DFT results

BLYP predicts that YbP in Fm-3m has a unit-cell parameter a of 5.732 Å. Experiment gives it a = 5.542 Å (rock salt (NaCl type), single crystal, 300 K, X-ray diffraction).

LDA predicts that ScGdO<sub>3</sub> in Pnma, No. 62 has a static dielectric constant κ of 26.4. Experiment gives it a static permittivity of 21 (orthorhombic perovskite, single crystal, 298 K).